Experimentally, MgAl2O4 (Fd-3m) has a volume of 9.42 Å³/atom (diffraction).
Task: estimate the r2SCAN+rVV10 result for calcium titanate-type MgAl2O4.
Answer: atomic volume 8.5 A^3/atom

Task: estimate the r²SCAN result for rhombohedral InGa3TlSb5 (space group R3m, #160).
Answer: atomic volume 31.8 A^3/atom

When Fe3Ge (P63/mmc) is measured, the volume is 12.21 Å³/atom (diffraction).
Q: What does SevenNet-l3i5 (machine-learned potential) give for cubic Fe3Ge (space group Pm-3n, #223)?
A: The atomic volume is 12.5 A^3/atom.

Task: estimate the PET-OMat-S (machine-learned potential) result for Ti2ZnN (space group C2/m).
Answer: atomic volume 13.2 A^3/atom

As measured, SbBr3 (P212121) at ambient pressure has a volume of 34.39 Å³/atom (diffraction).
Task: estimate the r2SCAN+D3(BJ) result for SbBr3 (space group P-1) (at 1 GPa).
Answer: atomic volume 32.8 A^3/atom

Task: estimate the r²SCAN result for FrLuTe2 (space group P63/mmc).
Answer: atomic volume 39.2 A^3/atom

Q: What does HSE06+D3 give for monoclinic ZrTiS6 (space group Pm, #6)?
A: The atomic volume is 19.8 A^3/atom.

Q: What does r²SCAN give for rhombohedral NaGeP (space group R3m, #160)?
A: The atomic volume is 21.5 A^3/atom.

Q: What does MACE-MPA-0 (machine-learned potential) give for cubic ZrRhNiZn (space group F-43m, #216)?
A: The atomic volume is 15.1 A^3/atom.

Task: estimate the TM result for orthorhombic RbCN (space group Pmmn, #59).
Answer: atomic volume 25.4 A^3/atom

Q: What does r²SCAN give for monoclinic Ga5P3As2 (space group Cm, #8)?
A: The atomic volume is 21.2 A^3/atom.

Task: estimate the HSE06+D3 result for trigonal InSiS3 (space group P-31m, #162).
Answer: atomic volume 22.3 A^3/atom

Q: What does GGA-PBEsol give for Ta2Mo (space group P4/nmm)?
A: The atomic volume is 16.8 A^3/atom.

Task: estimate the r2SCAN+SOC result for rhombohedral In2Al2P3Sb (space group R3m, #160) (+2% biaxial strain in the (11-20) plane).
Answer: atomic volume 25.9 A^3/atom

Q: What does r²SCAN give for rhombohedral CaCd2Zn2Te5 (space group R3m, #160) (-1.5% uniaxial strain along [0001])?
A: The atomic volume is 33.8 A^3/atom.

Task: estimate the SevenNet-l3i5 (machine-learned potential) result for hexagonal ScHf3Zr2 (space group P-62m, #189).
Answer: atomic volume 23.1 A^3/atom